When CdHgTe₂ [P4̄m2, No. 115] ((100) in-plane biaxial strain of +1%) is calculated with Stillinger-Weber (force field), the atomic volume is 34.2 Å³ per atom.
When IMgNZn [R3m, No. 160] (pressurized to 12 GPa) is calculated with DFT-PBE, the atomic volume is 15.3 Å³ per atom.
We ran PET-OMat-S (machine-learned potential) on HgZnS2 [P3m1] (-3% biaxial strain in the (0001) plane) and found that its atomic volume is 22.5 Å³ per atom.
We ran DFT-PBE on B₄Co₁₁Ho₃ [P6/mmm, No. 191] and found that its atomic volume is 11.8 Å³ per atom.
We ran PET-OMAD-S (machine-learned potential) on ZnIn₂Se₄ (zinc indium selenide) [I4̄, No. 82] and found that its atomic volume is 26.5 Å³ per atom. In experiments on ZnIn2Se4 (I-4), the volume is 26.60 Å³/atom (diffraction).
When As₄Ba₂Fe₂OTi₂ [I4/mmm, No. 139] is calculated with DFT-PBEsol, the atomic volume is 19.1 Å³ per atom. When it is measured, the volume is 20.16 Å³/atom (298 K, diffraction).
We ran SCAN on cubic perovskite barium stannate and found that its atomic volume is 14.1 Å³ per atom. Experiment gives it a volume of 13.87 Å³/atom (diffraction).
We ran PET-OMat-S (machine-learned potential) on raspite (lead tungstate) and found that its atomic volume is 16.0 Å³ per atom. In experiments on it, the volume is 14.89 Å³/atom (diffraction).
When PbAs2Nb2O9 [I4/mmm] is calculated with DFT-PBE, the atomic volume is 12.9 Å³ per atom.
We ran RPBE on wurtzite indium arsenide and found that its atomic volume is 30.4 Å³ per atom. In experiments on InAs (F-43m), the volume is 27.79 Å³/atom (diffraction).
We ran SevenNet-l3i5 (machine-learned potential) on Hf₃S₈Zr [Pmm2, No. 25] and found that its atomic volume is 20.8 Å³ per atom.
We ran PET-OMAD-S (machine-learned potential) on C₅Hf₄Ta [R3̄m, No. 166] ((101̄0) in-plane biaxial strain of +2%) and found that its atomic volume is 12.3 Å³ per atom.
We ran DFT-PBE on Cu₂Mg₃O₅ [I4/mmm, No. 139] and found that its atomic volume is 9.7 Å³ per atom.
We ran PET-MAD-S 1.6+D3(BJ) (machine-learned potential) on Hf2TiS3Se3 [Cm] and found that its atomic volume is 22.6 Å³ per atom.
When In3PSb2 [Imm2] (-1.5% uniaxial strain along [100]) is calculated with MACE-MPA-0 (machine-learned potential), the atomic volume is 32.3 Å³ per atom.
When O₅SbTa [Cmcm, No. 63] is calculated with DFT-r2SCAN, the atomic volume is 18.2 Å³ per atom.